DFT results

## fcc Li
PBEsol results
D(E) averaged from about 0.4 eV below to about 0.4 eV above E_F: 0.494 states/eV per atom
direction-averaged Drude plasma frequency: 6.652 eV
orientation-averaged ρλ product: 9.330 10⁻¹⁶ Ω m²
experimental value: Li (Im-3m): plasma energy 6.4 eV (by fitting optical data)

## Sr-In compound Sr₃In [Fm3̄m]
RPBE results
mean atomic volume: 41.9 Å³/atom

## zinc-blende MgSe, Mg-site Al, dopant: Al, 3.7%
PBEsol results
remark: doubtful: the moment doesn't fit the electron count, so bands are partly filled on this k-mesh
cell spin magnetic moment: 0.744 μ_B
max. atomic spin moment m_s: 0.041 μ_B

## LaB₄C₂ [Amm2], C-site S, on 1 of 8 sublattice sites
MACE-MPA-0 (machine-learned potential) results
ΔE_sub: 2.12 eV

## Mo₂SSe₂Te [P3m1], neutral antisite Mo on the Se sublattice (site 1 of 2), 24-atom supercell, referenced to the pure elements
r2SCAN results
remark: doubtful: it includes the strain energy of another functional's geometry
defect formation energy: 4.81 eV

## Cu-Al compound CuAl₃ [Pm3̄m], (111) slab, film thickness 11.2 Å
PBE results
WF: 3.94 eV

## In₂GaB₂AlAs₆ [Cm]
PBEsol results
ρ: 5.275 g/cm³
average nearest-neighbor distance: 2.242 Å
lattice parameter a: 12.94 Å
lattice constant b: 3.835 Å
unit-cell edge length c: 11.24 Å
∠(a, c) of the conventional cell: 115.8 deg

## SnSi₂CGe₂ [P1], Sn-site Bi (next to 2 C and 2 Ge), on 1 of 6 sublattice sites
LAK results
D(E) averaged from about 0.4 eV below to about 0.4 eV above E_F: 0.092 states/eV per atom